First-principles data

V7Cu [I4/mmm] by PBEsol → cell volume per atom 12.8 Å³/atom
La2YMn4Sn4 [Immm], at 2 GPa by HSE06 (remark: not the ground state) → cell volume per atom 24.1 Å³/atom
alpha-tetrathiafulvalene (C₆H₄S₄) [P2₁/c], P = 6 GPa by rVV10 → cell volume per atom 11.1 Å³/atom [experimental value: C6H4S4 (P21/c) at ambient pressure: volume 13.85 Å³/atom (98 K, diffraction)]
Zn₄Hg₂S₅Se [P3m1] by r²SCAN → computed band gap 0.37 eV